Calculated properties

antifluorite Li2Te [Fm-3m] was studied in r²SCAN, where its r2SCAN λep at 0.1 e⁻/atom doping equals 0.47, its logarithmic average phonon frequency ω_log at a doping of 0.1 electrons per atom in r2SCAN equals 17.4 meV, its r2SCAN-based critical temperature for superconductivity in anisotropic theory under n-type doping of 0.1 electrons per atom equals 1.7 K and its r2SCAN superconducting transition temperature at a doping of 0.1 electrons per atom equals 1.5 K. Within ensemble Monte Carlo (on r2SCAN's valleys corrected by HSE06), Zn3GaAsS3 [No. 25] (bands: hse06, direction: fastest, kelvin: 300, field: 100, length: 50) is found to have a peak drift velocity vp of electrons of 1.69 10⁷ cm/s, an E-field to attain 90% of max. electron velocity of 38 kV/cm, a percentage fall in electron velocity from its maximum on doubling the field of 19 %, an electron drift velocity under an applied field of 100 kV/cm of 1.45 10⁷ cm/s, a mean electron energy ⟨E⟩ (F = 100 kV/cm) of 0.513 eV and an electron ⟨v⟩ over the first 50 nm travelled at F = 100 kV/cm of 2.41 10⁷ cm/s. CuScOSe [No. 129] (temperature: 600, bands: hse06, doping: 21) was studied in r2SCAN's bands fitted to HSE06's (with spin-orbit coupling), where its bandgap of the input band structure (HSE06 with spin-orbit coupling, negative if the bands overlap) equals 2.19 eV. Within vdW-DF-cx, Na4Ca2LaN2 [No. 164] is found to have a density ρ of 2.21 g/cm³, an energy above the convex hull of competing phases of 17 meV atom⁻¹ and an electronic density of states at the Fermi level N(EF) of 0.36 per eV per atom. Within r²SCAN, NaSb [Pnma] is found to have a density ρ of 4.12 g/cm³, an energy above the convex hull of competing phases of 50 meV atom⁻¹, an E_coh of 2.22 eV atom⁻¹ and an electronic density of states at the Fermi level N(EF) of 0.27 per eV per atom. Measurements on NaSb (monoclinic, P21/c) find a density of 4.03 g/cm³ (calculated from crystal structure). MoO2 [P63/mmc] (temperature: 300) was studied in r2SCAN+rVV10, where its κL along the highest-κ direction at 300 K (r2SCAN, BTE) equals 204.97 W/mK, its isotropic average of the lattice thermal conductivity tensor at 300 K without isotopic disorder (phonon Boltzmann equation, r2SCAN meta-GGA) equals 163.83 W/mK, its τ_4ph⁻¹/τ_tot⁻¹ for heat-carrying modes (r2SCAN-BTE, T = 300 K) equals 1.0 %, its mean free path above which phonons carry half of the heat at 300 K (Boltzmann transport, r²SCAN) equals 152.6 nm, its lattice thermal conductivity along the a axis at 300 K from the Boltzmann transport equation with r2SCAN equals 204.97 W/mK and its BTE-calculated b-direction phonon thermal conductivity κph at 300 K in r2SCAN equals 204.97 W/mK. Within r²SCAN, the (101) surface of LiNi2P2 [I4/mmm] (no spin) is found to have a WF of 3.71 eV. Hf2IrAl3 [No. 11] was studied in Meep, on r2SCAN, where its contrast of the reticle's dense line/space pattern equals 92.8 % and its mask-induced best-focus difference between two pitches equals 8.4 nm. ScHf4Ag2B8 [P3m1] was studied in r²SCAN, where its electrical resistivity at 300 K equals 25.3 uOhm cm. Within r²SCAN, PbCrO4(1 0 1) [No. 88] (nonmagnetic calculation) is found to have a surface energy per unit area of 0.31 J m-2. Ag4Zn [P213] was studied in r²SCAN, where its modulus of elasticity in shear equals 21 GPa and its E-modulus equals 59 GPa. Ti2NbN4 [No. 65] was studied in PBEsol, where its magnetization M equals 0.00 μ_B/atom. Within r²SCAN, Ge2SbAsSe2 [No. 156] is found to have an average volume per atom of 25.6 Å3/atom. Within r2SCAN+U, Ni2PtGeO6 [No. 146] is found to have an average volume per atom of 9.9 Å3/atom. Tl2Zn3S4 [No. 72] was studied in r²SCAN, where its formation energy from the elements equals -0.73 eV atom⁻¹. CsFeO2 [No. 122] was studied in r2SCAN+U, where its formation energy from the elements equals -1.78 eV atom⁻¹. Within r2SCAN+rVV10, SnAsP [No. 55] is found to have a calculated energy gap of 0.75 eV. Within r²SCAN, SrHg3Ti4O12 [No. 204] is found to have a density ρ of 7.76 g/cm³ and an E_coh of 5.24 eV atom⁻¹. Ge6As2P6Se3 [No. 157] was studied in r2SCAN+D4, where its density ρ equals 4.17 g/cm³ and its energy above the convex hull of competing phases equals 71 meV atom⁻¹. Ag2InIrO4 [No. 162] (temperature: 300, grain: 50) was studied in r²SCAN, where its phonon thermal conductivity along the c axis at 300 K from r2SCAN Boltzmann transport calculations equals 14.83 W/mK and its fraction of bulk lattice thermal conductivity retained at a grain size of 50 nm at 300 K (r2SCAN) equals 41 %. Within r²SCAN, ordered Mg0.75Zn0.25O2 [No. 148] (temperature: 300) is found to have a phonon thermal conductivity along the c axis at 300 K from r2SCAN Boltzmann transport calculations of 15.35 W/mK and a lattice thermal conductivity enhancement on isotopic purification at 300 K (r2SCAN) of 3.7 %. NdCrOSe2 [No. 12] was studied in r²SCAN (remark: 4f moments left out; the magnetic order is undecided), where its magnetization M equals 0.00 μ_B/atom. Within r2SCAN+U, CdMnO3 [No. 62] (remark: the magnetic order is undecided) is found to have a maximum on-site magnetic moment of 2.71 μ_B, a saturation magnetization of 0.68 T and an energetic preference for ferromagnetism over the lowest-lying alternative ordering of 1 meV per magnetic atom. Within r²SCAN, Pd6Au2O9 [No. 2] is found to have a density ρ of 8.75 g/cm³, an E_coh of 3.77 eV atom⁻¹ and an electronic density of states at the Fermi level N(EF) of 0.105 per eV per atom. The (001) surface of TiGe3O8 [Immm] was studied in r²SCAN, where its surface energy per unit area equals 0.83 J m-2. Within Boltzmann equation in PET-MAD, on a structure that the potential relaxed and DFT didn't, Na3Ag2GaS4 [No. 14] (temperature: 300) is found to have a wave-like tunneling fraction of κL at 300 K from the Boltzmann transport equation with a machine learning potential of 50.95 %, a four-phonon scattering fraction for heat-carrying phonons at 300 K (BTE, MLIP) of 16.0 %, a κ-weighted median phonon MFP (MLIP, BTE, 300 K) of 6.3 nm, a lattice thermal conductivity along the a axis at 300 K from the Boltzmann transport equation with a machine learning interatomic potential of 0.41 W/mK, a lattice thermal conductivity along the b axis at 300 K from the Boltzmann transport equation with a machine-learning potential of 0.57 W/mK and a lattice thermal conductivity along the c axis at 300 K (BTE, MLIP) of 0.38 W/mK. Within HSE06, of the electrons alone, at long wavelengths, Ti3Po2O10 [No. 2] is found to have a refractive index anisotropy (Δn) of 0.242 and a n of 2.409. Bi2O2ICl2(1 0 0) [No. 2] was studied in r2SCAN+rVV10, where its surface energy per unit area equals 0.50 J m-2. Within r²SCAN, wurtzite-derived orthorhombic ZnSnN2(1 1 0) [No. 33] is found to have a surface energy per unit area of 1.56 J m-2. Li2Ba3Fe4As6 [No. 71] was studied in r²SCAN, where its density ρ equals 5.51 g/cm³, its energy above the convex hull of competing phases equals 32 meV atom⁻¹ and its E_coh equals 3.81 eV atom⁻¹. Within a Pourbaix diagram (r2SCAN, with tabulated energies of ions and oxides), Rb2K4O [No. 139] (pH: 7) is found to have an aqueous decomposition free energy ΔG_pbx at 1.23 V and pH 7 of 3.06 eV atom⁻¹, a fraction of atoms, not counting oxygen and hydrogen, that pass into solution or the gas phase at pH 7 and a potential of 1.23 V of 100 % and a volume ratio of oxygen-containing solid products to the parent phase at pH 7 and 1.23 V of 0.0. Mg2ZnAs2 [I41/acd] (temperature: 300) was studied in Boltzmann equation in PET-MAD, on a structure that the potential relaxed and DFT didn't, where its average lattice thermal conductivity at 300 K from the Boltzmann transport equation with a machine-learned potential equals 0.92 W/mK, its lattice thermal conductivity along the most conductive direction at 300 K from the Boltzmann transport equation with a machine-learned potential equals 0.98 W/mK, its phonon thermal conductivity κph in the direction where it is lowest, from the Boltzmann equation with an ML potential at 300 K equals 0.81 W/mK, its MLIP-based Boltzmann-transport lattice thermal conductivity anisotropy (highest/lowest direction) at 300 K equals 1.21, its direction-averaged LTC in the isotopically pure limit at 300 K (MLP-based phonon BTE) equals 0.92 W/mK and its mode-averaged relative phonon linewidth ⟨Γ/ω⟩ (MLFF + BTE, 300 K) equals 3.92 %.